Computed values

When Cs₂TiF₆ in P3̄m1 (+0.75% biaxial strain in the (0001) plane) is calculated with WC, the computed E_gap is 5.02 eV.
When ordered GeS₀.₃₇₅Se₀.₆₂₅ in C2/m is calculated with B3LYP, the computed E_gap is 0.25 eV.
When SrTiNi2Bi2 in R3m (-0.8% biaxial strain in the (0001) plane) is calculated with PBEsol, the lattice parameter a is 4.336 Å, the c-axis lattice parameter is 24.13 Å, the theoretical density is 8.504 g/cm^3, the mean nearest-neighbor separation is 2.575 Å, the distance from titanium to the closest atom in its first coordination shell is 2.304 Å and the longest Ti–neighbour distance in the first coordination sphere is 2.304 Å.
We ran PET-OMAD-S (machine-learned potential) on TaWMoP₃ in P6̄ (remark: without LO-TO splitting) and found that its top zone-centre optical mode is 403 1/cm.
Experiment gives unstrained Mo3TlTe3 (P63/m) a volume of 25.20 Å³/atom (diffraction). We ran PBEsol on Mo3TlTe3 in P63/m (-1.5% uniaxial strain along [11-20]) and found that its V/N is 24.7 Å^3/atom.
When InBSF4 in F-43m is calculated with LAK (remark: doubtful), the electronic density of states near the Fermi level (within about 0.2 eV) is 0.042 states/eV per atom.
We ran optB88-vdW on ZrReS₃Te in P3m1 (-1.2% biaxial strain in the (0001) plane) and found that its electronic density of states near the Fermi level (within about 0.2 eV) is 0.944 states/eV per atom.
Measurements on YIn3 (Pm-3m) find a = 4.6 Å (diffraction). We ran PBEsol on L12 YIn₃ and found that its lattice parameter a is 4.566 Å, its theoretical density is 7.560 g/cm^3 and its mean nearest-neighbor separation is 3.229 Å.
Experimentally, TiO2 (I41/amd) has a smallest direct gap of 3.5 eV (anatase). We ran LDA on anatase (TiO₂) and found that its computed smallest valence-to-conduction band gap at the same k-point is 2.415 eV.
We ran MACE-MPA-0 (machine-learned potential) on NaBaTiBiO₆ in F4̄3m and found that its formation energy from the elements is -2.18 eV atom⁻¹.
We ran LDA on VZn₂Al in P4/mmm and found that its elastic Debye temperature θD is 526.6 K.
When Pt6PbSb in P4/mmm (+1.5% uniaxial strain along [110]) is calculated with PET-OMat-S (machine-learned potential), the V/N is 17.4 Å^3/atom.